DFT results

Formula, Space group, System, Theory, Remark, Result, experimental value
orthorhombic MnFe2In3, "Cmmm, orthorhombic", -, DFT-PBEsol, -, B0 111 GPa, -
orthorhombic K2Na2MgZn3P4, "Fmm2, orthorhombic", -, DFT-HSE06, -, first-shell P bond distance (max.) 2.571 angstrom, -
tetragonal Mo2RuNi, "I4/mmm, tetragonal", -, DFT-PBEsol, -, elastic constant C13 209.9 GPa; elastic constant C33 448.8 GPa; elastic constant C44 174.4 GPa; direction-averaged ωp 6.769 eV; basal-plane Drude plasma energy ħω_p 7.110 eV; ωp ∥ c 6.030 eV, -
monoclinic InAgSe2, "P2/m, monoclinic", -, PET-OMat-S (machine-learned potential), -, enthalpy of formation -0.3 eV/atom, InAgSe2 (I-42d): formation enthalpy -241.8 kJ/mol
orthorhombic InGa4P3As2, "Imm2, orthorhombic", -, DFT-PBEsol, -, harmonic average of the effective mass of holes over crystal directions 0.139 m_e, -
orthorhombic Sc3GaN4, "Cmmm, orthorhombic", "biaxial ε∥ = -1.5%, (010) plane", SOGGA, -, V/N 11 Å3/atom, -
Ca2ZrTiO6, C2/m, -, DFT-PBEsol, doubtful: two programs disagree under PBEsol, harmonic average of the effective mass of holes over crystal directions 0.830 m_e, -
monoclinic Sr2HfSnO6, "C2/m, monoclinic", -, DFT-PBEsol, -, lowest optical phonon frequency at Γ (imaginary shown as negative) 74.05 cm^-1; one-third of the trace of the high-frequency dielectric tensor 4.317; zero-frequency electronic refractive index (directional average) 2.078, -
tetragonal MgSc2In, "P4/mmm, tetragonal", -, DFT-PBEsol, -, lowest optical phonon frequency at Γ (imaginary shown as negative) 136.6 cm^-1; phonon-limited basal-plane resistivity at 300 K 24.58 uOhm cm; c-axis ρe-ph at 300 K 33.26 uOhm cm; electron-phonon coupling constant λ 0.180; electron mean free path λ (300 K) 6.934 nm, -
trigonal CsGeSbBr6, "P312, trigonal", -, HSE06+BSE, -, binding energy of the lowest Q = 0 exciton 1.029 eV; photon energy of the first optically allowed exciton resonance 2.779 eV, -
monoclinic niobium diarsenide (NbAs2), "C2/m, monoclinic", "biaxial ε∥ = +3%, (100) plane", HISS+SOC, -, V/N 18 Å3/atom, "unstrained NbAs2 (C2/m): volume 18.01 Å³/atom (295 K, diffraction)"
tetragonal NaKSeO4, "I-4, tetragonal", -, SevenNet-l3i5 (machine-learned potential), -, V/N 21 Å3/atom, -
rhombohedral PbSc2SnO6, "R3, rhombohedral", -, DFT-r2SCAN, -, enthalpy of formation -2.7 eV/atom, -
ScGaAl2N4, Pmm2, -, DFT-PBEsol, -, enthalpy of formation -1.3 eV/atom, -
TaSi4C4Sn, P3m1, -, DFT-HSE06, -, V/N 13 Å3/atom, -
rhombohedral Hf2ZnN, "R-3m, rhombohedral", -, DFT (LDA), -, DOS near EF (about ±0.2 eV) 0.449 states/eV per atom; Fermi-surface average of vF 4.069 10⁵ m/s, -
tetragonal MgNb2Ti, "P4/mmm, tetragonal", -, DFT-HSE06, without LO-TO splitting, maximum zone-center phonon frequency (no LO-TO splitting) 256 cm^-1, -
rocksaline MgMoN2, -, -, PET-OMAD-S (machine-learned potential), -, V/N 10 Å3/atom, "volume 9.68 Å³/atom (298 K, diffraction)"
orthorhombic In3GaP3Sb, "Pmm2, orthorhombic", -, DFT-PBEsol, -, theoretical energy gap 0.0 eV, -
Y4MgAg, P4/mmm, -, MACE-MPA-0 (machine-learned potential), -, V/N 29 Å3/atom, -
SrV2O6, C2/m, +2.4% biaxial strain in the (010) plane, r2SCAN+D3(BJ), -, energy difference ΔE with respect to the unstrained lattice 4.967 meV atom⁻¹; mean biaxial stress (tension positive) 2.254 GPa, -
POFCl2, P21/c, -, DD-RSH-CAM, -, theoretical lowest direct band-gap energy E_dir 10.10 eV, -
Ta2RuAl3, R-3m, -, DFT-r2SCAN, -, enthalpy of formation -0.5 eV/atom, -
rhombohedral MgCd4S2Se3, "R3m, rhombohedral", "uniaxial strain ∥ [0001]: -4.5%, transverse dimensions constant", DFT-HSE06, -, theoretical lowest direct band-gap energy E_dir 1.979 eV; energy difference ΔE with respect to the unstrained lattice 15.38 meV atom⁻¹; applied uniaxial stress (σ > 0 for tension) -4.081 GPa, -